| Formula | Space group | System | measured | Method | Remark | Volume per atom [Å3/atom] |
|---|---|---|---|---|---|---|
| BaMg$_2$S$_3$ | P$\bar{3}$m1 | - | - | r2SCAN | - | 22.0 |
| CuF$_3$ | P6$_3$22 | biaxially strained by -2% in the (10$\bar{1}$0) plane | - | PBEsol | - | 10.5 |
| C$_2$NbTi | R3m | - | - | PET-OMat-S (machine-learned potential) | - | 11.1 |
| NbNi2In | Fm-3m | - | - | PET-OMat-S (machine-learned potential) | - | 14.8 |
| BaCuP | P$\bar{6}$m2 | - | - | AM05 | - | 22.5 |
| AgAu$_2$Cu$_2$ | C2/m | - | - | OFR2 | - | 14.9 |
| w-BN | - | - | BN (F-43m): volume = 5.91 Å³/atom (diffraction) | r2SCAN | - | 5.9 |
| GaTiZn | P$\bar{6}$m2 | - | - | r2SCAN | - | 15.1 |
| GaMgPd$_2$ | Fm$\bar{3}$m | - | - | PBEsol | - | 14.7 |
| Br$_2$GaI | C2/m | - | - | r²SCAN+D3(BJ) | - | 37.8 |
| GeSi$_4$Sn$_3$ | Pmm2 | - | - | r2SCAN | - | 25.5 |
| KAu₂PSe₄ | I222, #23 | - | - | HSE06 | - | 29.7 |
| HfMgO$_4$Zn | Imma | - | - | PET-OMat-S+D3(BJ) (machine-learned potential) | - | 11.7 |
| RbInSe | Cmcm | - | - | HISS | - | 33.4 |
| Ir$_2$TaTi | Pm | - | - | SevenNet-l3i5 (machine-learned potential) | doubtful | 15.8 |
| Ca3WO6 | P21/c | - | volume = 12.91 Å³/atom (diffraction) | HSE06 | - | 12.9 |